Calculated properties

Compound & Symmetry & lab value & Functional & Remark & Result \\
\hline
C$_{12}$H$_{10}$Cd$_{2}$N$_{16}$ & P$\bar{1}$ & - & r2SCAN+rVV10 shifted to the HSE06 gap & - & E$_{onset}$ (direct absorption, α = 10/μm) 3.35 eV \\
cuprostibite (dicopper antimonide) & - & formation enthalpy = -12 kJ/mol (thermochemical compilation) & OFR2 & - & heat of formation 0.03 eV per atom \\
FeCo2Zn & P4/mmm & - & r2SCAN+SOC & - & magnetic anisotropy energy density -1.14 MJ/m³; MAE -0.11 meV per magnetic atom \\
PtIr$_{4}$La$_{8}$ & C2/m & - & DFT (r2SCAN) & - & main component V$_{zz}$ of the EFG tensor at Pt 5.85 ×10²¹ V/m²; asymmetry parameter η of the Pt EFG tensor 0.34 \\
Pt$_{2}$Zr$_{3}$ & P4/mbm & - & DFT (r2SCAN) & - & main component V$_{zz}$ of the EFG tensor at Pt 36.9 ×10²¹ V/m²; asymmetry parameter η of the Pt EFG tensor 0.14 \\
CoRh6Pt5 & Immm & - & r2SCAN+SOC & - & magnetic anisotropy energy density 0.51 MJ/m³; MAE 0.55 meV per magnetic atom; anisotropy field B$_{a}$ 3.1 T; κ (magnetic hardness) 1.91; theoretical maximum energy product 35 kJ/m³ \\
6R-calcium disilicide & R$\bar{3}$m & - & r2SCAN+SOC & The undoped crystal's own electrons and holes change the coefficient by 10 μV/K or more up to 10²¹ per cm³ at 300 K, up to 10²¹ at 600 K and up to 10²¹ at 900 K, and the second set's often at heavier doping and lower temperature too. Those values, of which some even have their sign reversed, hang on the overlap, and on giving electrons and holes the same relaxation time. r2SCAN can close a real gap. HSE06 gives these bands no gap & intrinsic c-axis thermopower at 300 K 9 μV K⁻¹; intrinsic c-axis thermopower at 600 K 18 μV K⁻¹ \\
tetragonal TlInSe$_{2}$(100)/hexagonal MnTe(10$\bar{1}$0) heterojunction & - & - & r2SCAN+rVV10 with HSE06 band edges & this method missed its lab check & conduction band discontinuity ΔE$_{c}$ (positive if higher in TlInSe$_{2}$) -0.81 eV \\